{"compound": "rhombohedral AuRhS2", "space_group": "R-3m, No. 166", "method": "HISS", "calculated E_gap [eV]": 2.16}
{"compound": "tetragonal SrMgIn3", "space_group": "I-4m2, No. 119", "method": "BEEF-vdW", "heat of formation [eV per atom]": -0.27}
{"compound": "PbHfO3", "space_group": "R3m", "method": "PBEsol", "volume [Å3/atom]": 14.2, "lab value": "PbHfO3 (Pbam): volume 14.12 Å³/atom (diffraction)"}
{"compound": "tetragonal Zn2GeSe4", "space_group": "I-42m, No. 121", "method": "r2SCAN", "volume [Å3/atom]": 24.5}
{"compound": "tetragonal In2Al3As5", "space_group": "I-4m2, No. 119", "method": "DD-PBE0+SOC", "calculated minimum direct band gap [eV]": 1.253}
{"compound": "rhombohedral CaLaNO", "space_group": "R3m, No. 160", "method": "DD-RSH-CAM", "calculated minimum direct band gap [eV]": 3.536}
{"compound": "trigonal Ga3AlAs2Sb2", "space_group": "P3m1, No. 156", "method": "LDA", "remark": "without LO-TO splitting", "ω_max(Γ) [1/cm]": 355}
{"compound": "tetragonal BeCdSn2P4", "space_group": "I-4, No. 82", "method": "r2SCAN", "mass per unit volume [g/cc]": 4.445, "mean NN distance [Å]": 2.335, "lattice parameter along the a axis [Å]": 5.638, "unit-cell parameter c [Å]": 11.35, "⟨dNN⟩ (Sn site, 4-fold coordination) [Å]": 2.526}